Simulation summary

compound, symmetry, case, measured, functional, calculated smallest direct gap [eV]
TiSiC2, "R3m, no. 160", -, -, MS2, 1.556
yttrium scandium indium nitride (YScInN3), "Imm2, no. 44", "(010) surface plane, d_slab = 9.5 Å", -, HSEsol, 2.524
Hg2SeTe, P3m1, "(11-20) surface, 9.1 Å film", -, DFT-PBE, 0.782
InGa2ScN4, P3m1, "(11-20) surface, 8.4 Å film", -, hybrid DFT (HSE06), 2.430
ordered CdS0.5Se0.5, "R3m, no. 160", "(11-20) surface plane, d_slab = 8.4 Å", -, PBE+D4, 1.587
corundum-type In2O3, R-3c, "(0001) surface, 9.7 Å film", "bulk In2O3 (cubic, Ia-3): band gap = 2.8 eV", MS2, 1.677
indium gallium phosphide (In2GaP3), "I-4m2, no. 119", "(100) surface plane, d_slab = 8.1 Å", -, RPBE, 1.424
ordered Ge0.5Sn0.5O2, "Cmmm, no. 65", "(100) surface plane, d_slab = 13.1 Å", -, HSE06@PBE, 2.132
HfSnO4, I41md, "(110) surface, 7.2 Å film", -, HSE06@PBE, 4.002
Cd2SeTe, R3m, "(11-20) surface, 4.5 Å film", -, HSE06@PBE, 2.654
silicon(IV) oxide, "Pna21, no. 33", -, "SiO2 (P42/mnm): optical gap = 8.75 eV (single crystal, 290 K, optical absorption threshold)", DFT-PBE, 5.624
InGaAl2P4, Cm, "(010) surface, 7.9 Å film", -, HSE06@PBE, 2.390
rhombohedral tungsten(IV) sulfide, -, "freestanding sheet, 2 monolayers", "bulk WS2 (3R, R3m): smallest direct gap = 2.06 eV (77 K, A exciton transition energy, exciton binding not added)", PBE+D3(BJ), 1.845
Sn2GeSeTe2, "P3m1, no. 156", "(11-20) surface plane, d_slab = 6.4 Å", -, DFT-PBEsol, 0.557
anhydrous calcium sulfate, "F-43m, no. 216", "(110) surface plane, d_slab = 9.1 Å", -, HSE06@PBE, 5.768
wurtzite aluminium arsenide, "P63mc, no. 186", "(11-20) surface plane, d_slab = 8.1 Å", "bulk AlAs (zincblende, F-43m): smallest direct gap = 3.14 eV (300 K, transmission)", RPBE, 1.816
rock-salt RbF, Fm-3m, -, band gap = 10.4 eV, DFT (r2SCAN), 6.195
H4SnN2F2, "C2/m, no. 12", "freestanding sheet, 2 monolayers", -, HSE06@PBE, 4.840
CsAsF6, R-3, "(11-20) surface, 3.7 Å film", -, DFT-PBEsol, 5.012
RbO, Immm, "(100) surface, 4.2 Å film", -, HSE06@PBE, 2.363
ordered TiS1.5Se0.5, "Cm, no. 8", "freestanding sheet, 1-layer", -, DFT (r2SCAN), 0.740
SnSi3, C2/m, -, -, HSE06@PBE, 0.860
Ca2SbBr, "P-6m2, no. 187", "(11-20) surface plane, d_slab = 10.6 Å", -, AM05, 1.322
rock-salt silver monochloride, "Fm-3m, no. 225", "(001) surface plane, d_slab = 5.6 Å", "bulk AgCl (Fm-3m): smallest direct gap = 5.1 eV (roughly, at an unstated temperature, from the absorption edge)", DFT-PBE, 2.297